Calculated properties

HSE06 run on Bi31TcAs16S32 (Pm) finished: calculated band gap = 0.66 eV
r²SCAN+rVV10 run on Ra2PdO3 (Immm) finished: calculated band gap = 0.09 eV
HSE06 run on CaPtMoO6 (P312) finished: calculated band gap = 2.72 eV
an optimally tuned hybrid with spin-orbit coupling run on Mg4Sc5In3S16 (P2) finished: calculated band gap = 3.50 eV
HSE06 run on monoclinic gadolinium orthoniobate finished: calculated band gap = 5.25 eV; vs experiment: band gap 4.93 eV (monoclinic fergusonite, powder, UV-vis diffuse reflectance)
HSE06 run on Cd6SnO8 (Fm-3m) finished: calculated band gap = 1.44 eV
HSE06 run on Sc2AlSiSe4 (P-3m1) finished: calculated band gap = 1.52 eV
r²SCAN+rVV10 run on AgInHfS4 (P2/m) finished: calculated band gap = 0.31 eV
r2SCAN run on CoNiBeB (F-43m) finished: calculated band gap = 0.00 eV
r2SCAN run on CaCu2(BO3)2 (I-42m) finished: calculated band gap = 1.51 eV
HSE06 run on BiInTe (Pnma) finished: calculated band gap = 0.96 eV
PBE0 run on Ca16Hf15PoO48 (P-1) finished: calculated band gap = 5.56 eV